First-principles data

orthorhombic NiTeO₄ [Imma], (110) surface plane, 4.3 Å film; HSE06 (remark: not the ground state); calculated energy band gap: 2.98 eV
cubic Cs₂HgF₆ [Fm3̄m], (110) surface plane, 12.8 Å film; PBEsol; calculated energy band gap: 0.00 eV
orthorhombic CdMg₂HgS₃Se [Amm2]; HSE06; calculated energy band gap: 2.13 eV
orthorhombic Zr₂Co₂Al [Immm], (010) surface plane, 7.8 Å film; HISS; calculated energy band gap: 0.00 eV
Sc3Ru2Ir [P-3m1], (10-10) surface, 3.9 Å film; vdW-DF; calculated energy band gap: 0.00 eV
NiCuAl2 [P4/mmm], (110) surface, 8.2 Å film; SCAN+rVV10; calculated energy band gap: 0.00 eV
monoclinic scandium orthovanadate [P2/c], (010) surface plane, 5.2 Å film; HISS; calculated energy band gap: 5.15 eV; vs experiment: bulk ScVO4 (I41/amd): optical gap = 3.49 eV (77 K, lowest band of the luminescence excitation spectrum)
tetragonal CoNiCuAl₃ [P4mm], (110) surface plane, 8.1 Å film; r2SCAN; calculated energy band gap: 0.00 eV
monoclinic Hf₂PtGa₂ [C2/m], (001) surface plane, 8.6 Å film; SG4; calculated energy band gap: 0.00 eV
orthorhombic BaCaSn [Pnma]; HSE03; calculated energy band gap: 0.51 eV
Sc3Au2CuZn3 [P-62m], (10-10) surface, 18.2 Å film; HSE06; calculated energy band gap: 0.00 eV
orthorhombic Ta₃Co₅ [Cmmm]; PBEsol; calculated energy band gap: 0.00 eV
monoclinic RhSnTe [P2₁/c], (010) surface plane, 9.9 Å film; r2SCAN; calculated energy band gap: 0.00 eV
orthorhombic CaGa₄ [Fmmm]; HSE06; calculated energy band gap: 0.00 eV
hexagonal KZnSb [P6̄m2]; HSEsol; calculated energy band gap: 1.06 eV
orthorhombic Ta₅Au [Cmmm]; LDA; calculated energy band gap: 0.00 eV